First-principles data

- ordered CdSn$_{0.5}$Si$_{0.5}$P$_2$ (I$\bar{4}$, No. 82), +2.4% biaxial strain in the (110) plane: DFT-LDA calculated lowest direct band-gap energy E$_{dir}$ 0.705 eV
- Na$_2$PbOTe (P4/mmm, No. 123): vdW-DF2 calculated lowest direct band-gap energy E$_{dir}$ 0.468 eV
- NaCaCdBi (F$\bar{4}$3m, No. 216): HSE06 hybrid DFT calculated lowest direct band-gap energy E$_{dir}$ 0.288 eV
- Ga$_3$Al$_2$BAs$_6$ (P3m1, No. 156): M11-L calculated lowest direct band-gap energy E$_{dir}$ 0.403 eV
- Na$_2$B$_2$ZrO$_6$ (R$\bar{3}$m, No. 166): r2SCAN meta-GGA calculated lowest direct band-gap energy E$_{dir}$ 4.026 eV
- Al3BN2P2 (P-4m2): MS2 calculated lowest direct band-gap energy E$_{dir}$ 0.788 eV
- Bi$_2$S$_3$ (R$\bar{3}$m, No. 166): DFT-LDA calculated lowest direct band-gap energy E$_{dir}$ 0.738 eV [measured: Bi2S3 (Pnma): smallest direct gap = 1.7 eV (electrodeposited film)]
- ordered Cs$_{0.5}$Rb$_{0.5}$H$_2$N (Pm, No. 6), +1.5% biaxial strain in the (001) plane: DD-r²SCANH calculated lowest direct band-gap energy E$_{dir}$ 5.249 eV
- ordered Mg$_{0.75}$Cd$_{0.25}$S (P$\bar{4}$m2, No. 115): DFT-LDA calculated lowest direct band-gap energy E$_{dir}$ 2.614 eV
- Y$_2$S$_3$ (Fddd, No. 70): HSE06 hybrid DFT calculated lowest direct band-gap energy E$_{dir}$ 2.719 eV [measured: Y2S3 (monoclinic, P21/m): band gap = 2.58 eV]
- Ba2MgSe2Cl2 (I4/mmm), on the lattice of Ba2MgS2Cl2: TASK calculated lowest direct band-gap energy E$_{dir}$ 3.865 eV
- In$_4$Ga$_3$P$_3$As$_4$ (R3m, No. 160), -3% uniaxial strain along [0001]: HSE06 hybrid DFT calculated lowest direct band-gap energy E$_{dir}$ 0.815 eV, strain energy 8.787 meV/atom, stress along the uniaxial loading direction (positive for tension) -3.739 GPa
- orthorhombic Ba$_2$In$_2$O$_5$: DFT (PBEsol) calculated lowest direct band-gap energy E$_{dir}$ 0.992 eV [measured: optical gap = 2.94 eV (at an unstated temperature, by diffuse reflectance spectroscopy, on a polycrystal)]
- Ba$_4$Hf$_3$O$_{10}$ (I4/mmm, No. 139): vdW-DF2 calculated lowest direct band-gap energy E$_{dir}$ 3.849 eV
- SnSi5C6 (P3m1): DFT (PBEsol) calculated lowest direct band-gap energy E$_{dir}$ 2.357 eV
- BaMgSe2 (P63/mmc): DFT (PBEsol) calculated lowest direct band-gap energy E$_{dir}$ 1.676 eV